Calculated properties

Q: What does PBE give for the (001) facet of magnesium metasilicate (space group #12) (slab thickness = 16.7 Å)?
A: The ionization potential (IP) is 6.03 eV.

Task: estimate the MS2 result for the (11-20) facet of Mg4SiGe (space group #166) (slab thickness = 9.0 Å).
Answer: ionization potential (IP) 3.94 eV

Task: estimate the HSE06@PBE result for the (101) facet of cadmium indium selenide (space group #121) (slab thickness = 15.9 Å).
Answer: ionization potential (IP) 6.38 eV

Q: What does r²SCAN give for the (010) facet of Sn2Ge3SeTe4 (space group #8) (slab thickness = 4.2 Å) (remark: doubtful: the k-mesh, or the interpolation on it, may be too coarse)?
A: The ionization potential (IP) is 4.58 eV.

Q: What does HSE06@PBE give for the (110) facet of ZB gallium arsenide (slab thickness = 4.0 Å)?
A: The ionization potential (IP) is 5.62 eV.
In the lab, the (110) surface of GaAs (F-43m) shows an ionisation energy of 5.5 eV (zinc blende, single crystal, (110) face, cleaved in UHV).

Task: estimate the PBE result for the (100) facet of HZO (space group #59) (slab thickness = 3.6 Å).
Answer: ionization potential (IP) 6.35 eV

Task: estimate the HSE06+D3(BJ) result for the (11-20) facet of delafossite copper indium oxide (slab thickness = 8.4 Å).
Answer: ionization potential (IP) 5.20 eV

Q: What does PBE give for the (11-20) facet of MgSnAs2 (space group #160) (slab thickness = 4.3 Å)?
A: The ionization potential (IP) is 5.39 eV.

Task: estimate the PBE result for the (11-20) facet of Al2GaP2As (space group #156) (slab thickness = 3.9 Å).
Answer: ionization potential (IP) 5.74 eV

Q: What does PBE give for the (010) surface of Al2O3 (space group Pnnm) (19.4 Å film)?
A: The ionization potential (IP) is 7.42 eV.

Task: estimate the PBE+D3 result for the (110) facet of cubic gallium phosphide (slab thickness = 7.7 Å).
Answer: ionization potential (IP) 5.36 eV
Experiment gives it an ionisation energy of 6.01 eV ((110) face).

Q: What does HSE06 give for a 2D form of In6Ga2Se3S5 (remark: doubtful)?
A: The ionization potential (IP) is 6.76 eV.

Task: estimate the PBEsol result for the (100) facet of SrBiO2I (space group #63) (slab thickness = 5.9 Å).
Answer: ionization potential (IP) 6.36 eV

Task: estimate the WC result for the (11-20) surface of HgZnTe2 (space group R3m) (11.1 Å film).
Answer: ionization potential (IP) 5.02 eV

Task: estimate the LDA result for the (100) surface of BaTa2O6 (space group Pbam) (12.2 Å film).
Answer: ionization potential (IP) 6.16 eV

Task: estimate the PBE0@PBE result for the (010) surface of CdZn2O3 (space group Imm2) (20.4 Å film).
Answer: ionization potential (IP) 7.79 eV

Q: What does r²SCAN give for the (100) facet of CsCNS (space group #62) (slab thickness = 7.9 Å)?
A: The ionization potential (IP) is 5.68 eV.

Task: estimate the PBE result for a thin film exposing the (0001) face of AgCu3O2 (roughly 12 angstroms thick, using the ordered phase's crystallographic axes, outermost oxygen atoms replaced by selenium).
Answer: ionization potential (IP) 4.97 eV

Q: What does r²SCAN give for the (110) facet of half-Heusler TiNiSi (slab thickness = 3.9 Å)?
A: The ionization potential (IP) is 4.16 eV.

Task: estimate the SCAN result for the (111) facet of antifluorite lithium selenide (slab thickness = 6.9 Å).
Answer: ionization potential (IP) 4.87 eV

Q: What does PBE give for the (100) surface of TiSiO4 (space group Pmn21) (5.6 Å film) (remark: doubtful: a label or description may not fit the structure that was computed)?
A: The ionization potential (IP) is 7.92 eV.

Task: estimate the PBEsol result for the (010) surface of Nb2O5 (space group Pmmn) (12.9 Å film).
Answer: ionization potential (IP) 5.82 eV
In the lab, Nb2O5 (phase not stated) shows an ionisation energy of 7.79 eV.

Task: estimate the HSE06@PBE result for the (110) facet of thortveitite-type indium disilicate (slab thickness = 10.4 Å).
Answer: ionization potential (IP) 8.68 eV

Q: What does HSE06@PBE give for the (010) facet of BaCa2F6 (space group #71) (slab thickness = 11.7 Å)?
A: The ionization potential (IP) is 8.90 eV.